wurtzite copper(I) hydride / PBEsol / calculated energy band gap 0.6 eV
Ge6S3Se2Te (space group Cm), -2.4% biaxial strain in the (001) plane / HSE06 (remark: doubtful: the gap is so narrow that the bands may be crossed or inverted) / calculated lowest direct bandgap 0.437 eV
FeNiS (space group P-3m1) / PBEsol+DMFT / largest long-lived d-shell local moment in the paramagnetic state 0.565 μB / maximum equal-time d-shell moment 1.856 μB / ratio of the quasiparticle effective mass to the band mass 1.673
Cs4Pb2Cl4IBr3 (space group Amm2) / PBEsol / electron effective mass 0.30 m₀
tetragonal Co4Ag (space group No. 87), -3% (001) biaxial strain / LDA / density of states N(E) averaged over approximately EF ± 0.2 eV 0.975 states/eV per atom / electron spin polarization in an energy window around EF -66.13 % / largest atomic spin magnetic moment 1.611 μB
trigonal AuPd2Te6 (space group No. 163) / r²SCAN / density of states N(E) averaged over approximately EF ± 0.4 eV 0.500 states/eV per atom / E − E(P-31m order, 67% unlike pairs) 3.241 meV/atom
cubic GaFeMnNb (space group No. 215) / r²SCAN / D_calc 7.880 g/cc / average nearest-neighbor distance 2.626 Å / a-axis lattice constant 6.131 Å / mean bond length between the Nb site and its 8 nearest neighbours 2.655 Å
cubic Ni4TiMg (space group No. 216) / revTPSS / E_form -0.3 eV/atom
4H-tin(IV) sulfide, uniaxial strain ε = -2% along [11-20] / PBEsol+D3 / calculated energy band gap 1.3 eV [measured: unstrained SnS2 (4-layer polytype, P63mc): band gap = 2.22 eV (optical absorption)]
orthorhombic Mn2C (space group No. 58), UUDD spin arrangement / OFR2 / total magnetic moment per atom 0.0 μB per atom
β-PbO (space group Pbcm), +1% uniaxial strain along [010] / r²SCAN+rVV10 / strong-absorption onset (α = 10 μm⁻¹) 2.983 eV / 589 nm reflectivity 22.23 % / 589 nm refractive index 2.784 / k at 589 nm 0.000 / 193 nm refractive index 1.944 / k at 193 nm 1.550 [measured: unstrained PbO (Pbcm): refractive index = 2.61 (mineral optics)]
AmOI, free-standing 2D crystal / PBEsol+U / ionization energy 6.2 eV
tetragonal Al4In2YTb (space group No. 123) / r²SCAN / density of states N(E) averaged over approximately EF ± 0.2 eV 0.421 states/eV per atom / electron spin polarization in an energy window around EF -20.42 % / modulus of rigidity (Hill average) 58.39 GPa / Young's modulus E in the Hill approximation 137.9 GPa / elastic modulus C11 149.4 GPa / elastic modulus C12 39.20 GPa
Cs2TiClBr5 (space group I4mm), on the lattice of Cs2HfClBr5 / r²SCAN / bulk elastic modulus 9 GPa
trigonal Hf3SSeTe4 (space group No. 156), at 8 GPa / rev-vdW-DF2 / V/N 24 A^3/atom
Po3AsP (space group P2/c), +2.25% biaxial strain in the (100) plane / r²SCAN+D3(BJ) / a-axis lattice constant 9.971 Å / lattice parameter b 8.391 Å / unit-cell edge length c 7.243 Å / D_calc 8.038 g/cc / average nearest-neighbor distance 2.784 Å / minimum distance from P to its nearest neighbors 2.702 Å
monoclinic ordered CBr0.5I0.5 (space group No. 15) / r²SCAN+D3(BJ) / D_calc 3.868 g/cc / average nearest-neighbor distance 1.696 Å / a-axis lattice constant 8.611 Å / lattice parameter b 16.78 Å / unit-cell edge length c 8.233 Å / β (conventional cell) 90.83 °
monoclinic CrLi2Br4 (space group No. 12), -0.8% (010) biaxial strain / CHGNet 0.3.0 (machine-learned potential) / V/N 24 A^3/atom
trigonal Ti3Br2Cl4 (space group No. 156) / r²SCAN+D3(BJ) / V/N 21 A^3/atom
monoclinic AlIn6As2P5 (space group No. 8) / PBEsol / electron effective mass 0.05 m₀
MgO (space group Fm-3m) / rev-vdW-DF2 / highest Γ-point phonon frequency of the simulation cell 581.1 cm^-1
monoclinic PtHfTe4 (space group No. 12) / vdW-DF-cx / E_form -0.5 eV/atom
CoNi3 (space group I4/mmm) / EAM (force field) / V/N 11 A^3/atom
MnPd3Ni4 (space group Immm) / PBEsol / E_form 0.0 eV/atom